When Sc<sub>2</sub>S<sub>3</sub> [C2/m] is calculated with optB88-vdW, the calculated direct gap E<sub>g</sub>,dir is 1.490 eV. Experiment gives Sc2S3 (Fddd) a band gap of 2.78 eV.
When Mo<sub>3</sub>WIr<sub>2</sub>Ni<sub>2</sub> [Fmm2] is calculated with LDA (remark: doubtful: it includes the strain energy of another functional's geometry), the E<sub>form</sub> is -0.2 eV atom⁻¹.
When Na<sub>2</sub>LiCe<sub>3</sub>S<sub>6</sub> [C2/m] is calculated with PET-OMat-S (machine-learned potential), the polycrystalline transverse sound velocity is 2.451 km s⁻¹ and the Debye temperature from elastic constants is 279.7 K.
When MgCdPb<sub>2</sub>P<sub>4</sub> [I-4] is calculated with PBEsol, the lowest optical-branch frequency at the BZ center (negative for an imaginary mode) is 51.57 cm⁻¹, the Tr(κ<sub>L</sub>)/3 at 300 K is 9.842 W/(m·K), the in-plane (⊥ c) lattice thermal conductivity at 300 K is 9.869 W/(m·K), the c-axis component of the lattice thermal conductivity tensor at 300 K is 9.787 W/(m·K) and the average lattice thermal conductivity of the isotopically pure crystal at 300 K is 9.975 W/(m·K).
We ran PBEsol on ZrMnCoGe [F-43m] (remark: without LO-TO splitting) and found that its maximum zone-center phonon frequency (no LO-TO splitting) is 247 cm⁻¹.
When Li<sub>2</sub>PbSnCl<sub>6</sub> [R3] is calculated with HSE06, the calculated electronic band gap is 4.5 eV.
We ran LAK on GaBNP [P3m1] ((0001) in-plane biaxial strain of -1.2%) and found that its harmonic average of the effective mass of holes over crystal directions is 0.391 mₑ, its E<sub>strain</sub> is 5.031 meV atom⁻¹ and its average of the two in-plane principal stresses (tension taken as positive) is -5.073 GPa.
When InVO<sub>4</sub>-I is calculated with SevenNet-l3i5 (machine-learned potential), the atomic volume is 14 Å3/atom. As measured, InVO4 (Cmcm) has a volume of 13.53 Å³/atom (diffraction).
We ran PET-MAD-S 1.6 (machine-learned potential) on Ca<sub>2</sub>Au<sub>3</sub>Si [R-3m] and found that its atomic volume is 20 Å3/atom.
We ran SevenNet-0 (machine-learned potential) on Ti3Ir2Pd [P4/mmm] and found that its lowest optical-branch frequency at the BZ center (negative for an imaginary mode) is 48.21 cm⁻¹.
We ran RS-DDH on HgTeSeS [C2/m] and found that its calculated electronic band gap is 0.8 eV.
We ran PBEsol on Na<sub>2</sub>ScAsS<sub>4</sub> [P2/m] and found that its average electron effective mass is 0.28 mₑ.
When Ti<sub>2</sub>W [I4/mmm] is calculated with HSE06, the atomic volume is 17 Å3/atom.
We ran HSE06 on Hf<sub>2</sub>C [P-3m1] and found that its density of states within about 0.2 eV of the Fermi energy is 0.500 states/eV per atom and its ⟨v<sub>F</sub>⟩ is 4.222 10⁵ m/s.
We ran r²SCAN on YHfZr2 [P4/mmm] and found that its atomic volume is 25 Å3/atom.
We ran r²SCAN on CsSrAs [P4/nmm] and found that its average electron effective mass is 0.25 mₑ.
We ran PBEsol on Rb<sub>2</sub>SrCd<sub>2</sub>S<sub>4</sub> [C2/m] ((001) in-plane biaxial strain of +1%) and found that its total (electronic + ionic) dielectric constant is 11.
We ran r²SCAN on Bi2O2Te [I4/mmm] and found that its density is 9.409 g cm⁻³, its average distance from each atom to its closest neighbor is 2.564 Å, its unit-cell edge length a is 3.993 Å, its unit-cell parameter c is 12.79 Å and its mean bond length between the Bi site and its 4 nearest neighbours is 2.345 Å. When Bi2O2Te (I4/mmm) is measured, a = 3.98, c = 12.7 Å (tetragonal layered).
We ran vdW-DF-C09 on MgCd<sub>3</sub>S<sub>3</sub>Se [Cm] and found that its E<sub>form</sub> is -0.9 eV atom⁻¹.
We ran M08-HX on K<sub>4</sub>Na<sub>2</sub>AsP [P-6m2] and found that its calculated direct gap E<sub>g</sub>,dir is 2.449 eV.
We ran vdW-DF-C09 on Al<sub>3</sub>PSb<sub>2</sub> [I-4m2] (+1% biaxial (110) strain at constant perpendicular cell length) and found that its E<sub>strain</sub> is 2.253 meV atom⁻¹ and its average of the two in-plane principal stresses (tension taken as positive) is 1.329 GPa.
We ran LDA on RuO<sub>4</sub> [I-42m] (remark: without LO-TO splitting) and found that its maximum zone-center phonon frequency (no LO-TO splitting) is 966 cm⁻¹.
We ran HSE06 on Lu3ScSe3O4 [Amm2] (on the lattice of Lu3ScS3O4) (remark: doubtful: the k-mesh, or the interpolation on it, may be too coarse) and found that its calculated direct gap E<sub>g</sub>,dir is 1.693 eV.
When CsNdO<sub>2</sub> [R-3m] (under 4 GPa pressure) is calculated with vdW-DF2, the atomic volume is 20 Å3/atom. Experimentally, CsNdO2 (P63/mmc) at ambient pressure has a volume of 20.03 Å³/atom (diffraction).
We ran PBEsol on LaAgOSe [P4/nmm] and found that its harmonic average of the effective mass of holes over crystal directions is 0.430 mₑ, its G<sub>Hill</sub> is 38.52 GPa, its modulus of elasticity (Hill average) is 99.20 GPa, its C<sub>11</sub> is 153.1 GPa and its C<sub>12</sub> is 57.53 GPa.
We ran rVV10 on ZrPt2S2Se4 [P3m1] and found that its lowest optical-branch frequency at the BZ center (negative for an imaginary mode) is 26.27 cm⁻¹.
When PdSiS<sub>4</sub> [C2/m] is calculated with r²SCAN+rVV10, the E<sub>form</sub> is -0.6 eV atom⁻¹.
When Fr<sub>2</sub>RbBiH<sub>5</sub>F [I4mm] is calculated with HSE06 (remark: doubtful: the cell and its end members may not have kept one structure), the alloy formation enthalpy from the Fm-3m parent compounds Fr<sub>2</sub>RbBiF<sub>6</sub> and Fr<sub>2</sub>RbBiH<sub>6</sub> is -15.96 meV atom⁻¹.
When corundum-type V2O3 [R-3c] is calculated with BEEF-vdW, the E<sub>form</sub> is -2.3 eV atom⁻¹. Experimentally, V2O3 (R-3c) has a formation enthalpy of -1219 kJ/mol (298 K, Kubaschewski thermochemical tables).
We ran PBEsol on La<sub>3</sub>AuAl<sub>3</sub>Si<sub>2</sub> [P-62m] and found that its lowest optical-branch frequency at the BZ center (negative for an imaginary mode) is 55.37 cm⁻¹, its e-ph resistivity at 300 K (I ∥ ab) is 101.5 μΩ-cm, its phonon resistivity ρ<sub>ph</sub> parallel to c at T = 300 K is 203.5 μΩ-cm, its EPC constant λ is 0.941 and its electronic MFP λ<sub>e</sub> (T = 300 K) is 2.635 nm.
We ran HSE06+BSE on AuAlO<sub>2</sub> [Pna2<sub>1</sub>] and found that its n<sub>BSE</sub>(589 nm) is 2.258.
When TiPt2S2Se4 [Cm] (on the lattice of ZrPt2S2Se4) is calculated with r²SCAN+SOC, the calculated electronic band gap is 0.6 eV.